DFT results

[r2SCAN meta-GGA] NaLuF4 in I4/mcm, #140: compression modulus = 73 GPa
[r2SCAN+rVV10] TiReOsSb in P4/nmm: compression modulus = 256 GPa
[r2SCAN meta-GGA] BiB3O6 in Pca21, #29: compression modulus = 148 GPa [experiment: BiB3O6 (C2): bulk modulus = 38 GPa (high-pressure powder XRD)]
[r2SCAN meta-GGA] Ce2N2S in P-3m1: compression modulus = 122 GPa
[r2SCAN meta-GGA] Mg2PCl in Pmc21, #26: compression modulus = 37 GPa
[r2SCAN+rVV10] Ba2ZnN2 in I4/mmm, #139: compression modulus = 62 GPa
[r2SCAN+rVV10] Sb2O3 in Pccn, #56: compression modulus = 33 GPa [experiment: bulk modulus = 40 GPa (orthorhombic beta (valentinite), powder, 300 K, synchrotron XRD in diamond anvil cell)]
[r2SCAN meta-GGA] YbTiN2 in R-3m, #166: compression modulus = 219 GPa
[r2SCAN meta-GGA] NaPd2In in Cmmm, #65, ISPIN = 1: compression modulus = 96 GPa
[r2SCAN meta-GGA] CdHfO3 in R3c, #161: compression modulus = 187 GPa
[r2SCAN+rVV10] AgAlCl4 in I-4: compression modulus = 13 GPa
[r2SCAN meta-GGA] hexagonal ZrRuP: compression modulus = 224 GPa
[r2SCAN meta-GGA] Nd3TaO7 in C2221, #20: compression modulus = 139 GPa
[r2SCAN+rVV10] K2Sn2O3 in I213: compression modulus = 30 GPa
[r2SCAN meta-GGA] Lu4C3 in I-43d, #220: compression modulus = 100 GPa
[r2SCAN meta-GGA] LuHf2Rh2Sb3 in Imm2, #44: compression modulus = 115 GPa
[r2SCAN meta-GGA] ErInO3 in P63cm, #185: compression modulus = 166 GPa
[r2SCAN meta-GGA] NaLiSiS3 in Cc: compression modulus = 36 GPa
[r2SCAN meta-GGA] DyPt2Be3 in P6/mmm: compression modulus = 152 GPa
[r2SCAN meta-GGA] RbSn2(PO4)3 in R-3c, #167: compression modulus = 130 GPa
[r2SCAN meta-GGA] Na3Sm2(BO3)3 in C2, #5: compression modulus = 100 GPa
[r2SCAN meta-GGA] CdTh(PO4)2 in P-1, #2: compression modulus = 137 GPa
[r2SCAN meta-GGA] CaIn2N2 in P63/mmc: compression modulus = 107 GPa
[r2SCAN meta-GGA] Nd2Ge2O7 in P21/c, #14: compression modulus = 100 GPa